formula  space group  system  functional  remark  volume [Å³ per atom]  lab value
AlN  P4₂/mnm, no. 136  +1.5% [110] uniaxial strain  SCAN  -  10.9  unstrained AlN (P63mc): volume 10.43 Å³/atom (diffraction)
FeF₄  Cmmm, no. 65  -0.75% [100] uniaxial strain  r²SCAN+rVV10  not the ground state  12.1  -